Simulation summary

Task: estimate the r²SCAN result for tetragonal Nd2BiO2 (space group I4/mmm).
Answer: average DOS within approximately ±0.2 eV of the Fermi level 1.479 states/eV per atom, spin polarization near the Fermi level 91.34 % and highest spin magnetic moment among all atomic sites 2.986 μ_B

Q: What does HSE06+D3(BJ) give for monoclinic Ga2Se2S (space group Cm) (-3% equibiaxial strain in (100))?
A: The V/N is 20.4 Å³/atom.

Task: estimate the LDA result for LaPtSbO6 (space group P312) (-1.6% biaxial strain in the (0001) plane).
Answer: V/N 13.2 Å³/atom

Task: estimate the r²SCAN result for rhombohedral RbSrCaO6I (space group R3) (under an applied pressure of 10 GPa).
Answer: low-frequency dielectric constant 8.7

Q: What does r²SCAN give for orthorhombic NbW (space group Cmmm)?
A: The V/N is 16.7 Å³/atom.

Q: What does PBEsol give for β-Nb2N (space group P-31m) (remark: without LO-TO splitting)?
A: The highest-frequency Γ mode without LO–TO splitting is 599 cm^-1.

Task: estimate the r²SCAN result for orthorhombic K2Na2Mg3ZnP4 (space group Fmm2).
Answer: conduction-band effective mass 0.22 mₑ

Q: What does HSE06 give for monoclinic CsBr2 (space group C2/m) (using the FrBr2 cell parameters)?
A: The lowest Γ-point phonon frequency excluding acoustic modes (imaginary reported as negative) is 16.02 cm^-1.

Q: What does BEEF-vdW give for orthorhombic AgTaTe3 (space group Cmcm)?
A: The average DOS within approximately ±0.2 eV of the Fermi level is 0.180 states/eV per atom.

Q: What does r²SCAN+rVV10 give for zinc-blende beryllium monosulfide?
A: The E_f is -1.28 eV atom⁻¹.
In the lab, it shows a formation enthalpy of -233 kJ/mol (298 K, thermochemical tables).

Q: What does DD-RSH-CAM give for monoclinic Ca6Se3TeS2 (space group C2/m)?
A: The calculated band gap is 3.43 eV.

Task: estimate the r²SCAN+D3(BJ) result for La2Hf2O5Se2 (space group I4/mmm).
Answer: calculated direct gap Eg,dir 2.240 eV

Q: What does PBEsol give for tetragonal Rh2CuInB (space group P4/mmm) (remark: without LO-TO splitting)?
A: The highest-frequency Γ mode without LO–TO splitting is 599 cm^-1.

Task: estimate the r²SCAN result for tetragonal TiMoZn4 (space group P4/mmm).
Answer: ρ_calc 7.772 g/cm^3, average nearest-neighbor distance ⟨dNN⟩ 2.692 Å, unit-cell parameter a 2.712 Å, lattice constant c 11.78 Å and mean Mo-site bond distance (CN = 12) 2.759 Å

Q: What does r²SCAN give for monoclinic ScBiO3 (space group C2/m)?
A: The low-frequency dielectric constant is 25.1.

Task: estimate the HSE06 result for tetragonal Si4C3Ge (space group I-42m).
Answer: calculated direct gap Eg,dir 0.853 eV

Q: What does rev-vdW-DF2 give for trigonal InGaSSe (space group P3m1) (-0.75% equibiaxial strain in (0001))?
A: The V/N is 25.4 Å³/atom.

Q: What does HSE06 give for In7N3Sb4 (space group R3)?
A: The average DOS within approximately ±0.4 eV of the Fermi level is 0.198 states/eV per atom.

Q: What does PET-OMAD-S (machine-learned potential) give for rhombohedral TiNiSi4 (space group R-3m)?
A: The incompressibility is 137 GPa.

Task: estimate the r²SCAN result for LaRhP (space group I41md).
Answer: unit-cell parameter a 4.144 Å, lattice constant c 14.36 Å, ρ_calc 7.346 g/cm^3, average nearest-neighbor distance ⟨dNN⟩ 2.633 Å, shortest P–X distance (X in the first shell) 2.390 Å and maximum distance from P to its first-shell neighbors 2.399 Å
When LaRhP (I41md) is measured, a = 4.185 Å.

Task: estimate the DD-r²SCANH result for tetragonal disodium telluride (space group P4/nmm).
Answer: calculated direct gap Eg,dir 3.220 eV

Task: estimate the HSE06 result for PdPtAgGa (space group I4/mmm) (-1% biaxial strain in the (001) plane).
Answer: average DOS within approximately ±0.2 eV of the Fermi level 0.211 states/eV per atom, energy relative to the unstrained structure 1.425 meV/atom and average in-plane stress (σxx + σyy)/2 (tensile > 0) -1.311 GPa

Task: estimate the PBEsol+U+SOC result for trigonal LiFeO6Cl (space group P312) (remark: doubtful: the run may have ended in a false, metastable or unconverged electronic or spin state).
Answer: highest spin magnetic moment among all atomic sites 2.097 μ_B and largest orbital moment magnitude on any atom 0.037 μ_B

Task: estimate the HSE06 result for rhombohedral perovskite BiAlO3.
Answer: calculated band gap 4.13 eV

Task: estimate the PBEsol result for orthorhombic CuBSSe (space group I212121) (remark: doubtful: two programs disagree under PBEsol).
Answer: conduction-band effective mass 0.39 mₑ

Task: estimate the r²SCAN result for monoclinic Fe2Pt3Mn (space group C2/m) (remark: not the ground state).
Answer: ρ_calc 14.59 g/cm^3, average nearest-neighbor distance ⟨dNN⟩ 2.646 Å, unit-cell parameter a 8.322 Å, unit-cell parameter b 3.944 Å, lattice constant c 5.389 Å and conventional unit cell angle β 104.5 degrees

Task: estimate the PBEsol result for rhombohedral LuZn3InO6 (space group R3m).
Answer: orientationally averaged effective hole mass (harmonic average) 0.960 mₑ, VRH shear modulus G 44.91 GPa, E_VRH 121.3 GPa, elastic modulus C11 214.3 GPa and elastic modulus C12 136.2 GPa

Q: What does r²SCAN give for tetragonal Ca4Pt2FeNiN2 (space group I4/mmm) (-1.6% equibiaxial strain in (001))?
A: The V/N is 17.2 Å³/atom.

Q: What does HSE06 give for tetragonal Ca3Mg2Al (space group P4/mmm)?
A: The average DOS within approximately ±0.2 eV of the Fermi level is 0.558 states/eV per atom.

Q: What does LDA give for tetragonal TaNbPdNi (space group P4mm)?
A: The average DOS within approximately ±0.2 eV of the Fermi level is 0.654 states/eV per atom and the average electron speed at the Fermi level is 3.725 10⁵ m/s.

Q: What does HSE06 give for orthorhombic Sc5GaN6 (space group Pmmm) (using the Sc5InN6 cell parameters)?
A: The calculated direct gap Eg,dir is 1.396 eV.

Task: estimate the r²SCAN result for orthorhombic Ru7Rh (space group Fmm2).
Answer: electrical resistivity at 300 K 8.7 μΩ-cm